Calculated properties

1. RbVF3 [Pm-3m]: r2SCAN+U theoretical least direct gap 3.43 eV
2. brownmillerite In₂Sr₂O₅: HSE06 hybrid DFT theoretical least direct gap 2.31 eV
3. BiAsTeSe₂ [R3m]: HSEsol theoretical least direct gap 0.78 eV, density 6.90 g/cm³, energy above competing phases 17 meV/atom
4. ZnGa2GeAs4 [I-42m]: HSE06 hybrid DFT theoretical least direct gap 1.18 eV
5. Sn₂CdBeP₄ [I-4]: HSE06 hybrid DFT theoretical least direct gap 1.62 eV
6. Rb2CoPd2S4 [C2/m]: HSE06 hybrid DFT theoretical least direct gap 2.15 eV, density 4.24 g/cm³, energy above competing phases 58 meV/atom
7. ThTe₂Br₂ [C2/m]: HSE06 hybrid DFT theoretical least direct gap 1.01 eV
8. Ga₂MgS₄ [I-4]: HSE06 hybrid DFT theoretical least direct gap 3.97 eV
9. Bi₂Ca₄O [I4/mmm]: HSE06 hybrid DFT theoretical least direct gap 1.76 eV
10. Bi₄Au₃Nd₃ [I-43d]: HSE06 hybrid DFT (remark: 4f levels left out) theoretical least direct gap 0.78 eV
11. UBaSi₂O₈ [Cmcm]: HSE06 hybrid DFT theoretical least direct gap 4.67 eV
12. Sm2O2Se [P-3m1]: HSE06 hybrid DFT (remark: 4f levels left out) theoretical least direct gap 3.52 eV
13. chalcopyrite MgSnAs2 [I-42d]: HSE06 hybrid DFT theoretical least direct gap 1.24 eV
14. Sr3Ga2O6 [I4/mmm]: HSE06 hybrid DFT theoretical least direct gap 3.62 eV
15. Ga₂Se₅ [C2/m]: HSE06 hybrid DFT theoretical least direct gap 2.12 eV, theoretical band gap with spin-orbit coupling 1.71 eV
16. VRb₂F₆ [I4/mmm]: r2SCAN meta-GGA theoretical least direct gap 0.87 eV
17. Ni₅Cs₆F₁₆ [Cmce]: r2SCAN+U theoretical least direct gap 5.05 eV
18. Ag₂B₂TeSe₃ [C2]: HSE06 hybrid DFT theoretical least direct gap 2.18 eV, density 6.19 g/cm³, energy above competing phases 114 meV/atom
19. Zn₂SiTe₄ [I-4]: HSE06 hybrid DFT theoretical least direct gap 1.80 eV
20. magnetoplumbite-type Cr₉Ga₃SrO₁₉: r2SCAN+U theoretical least direct gap 2.31 eV
21. double perovskite MoZnBa₂O₆: HSE06 hybrid DFT theoretical least direct gap 3.68 eV
22. Ba2OTe [P4/nmm]: HSE06 hybrid DFT theoretical least direct gap 2.65 eV, theoretical band gap with spin-orbit coupling 2.40 eV [experiment: optical gap = 3.0 eV (approximate value), band gap = 2.93 eV (single crystal, optical absorption edge)]
23. RbNaPbO3 [C2/c]: HSEsol theoretical least direct gap 2.78 eV, density 6.00 g/cm³, energy above competing phases 30 meV/atom
24. Ca₃TeO₆ [P2₁/c]: HSE06 hybrid DFT theoretical least direct gap 5.83 eV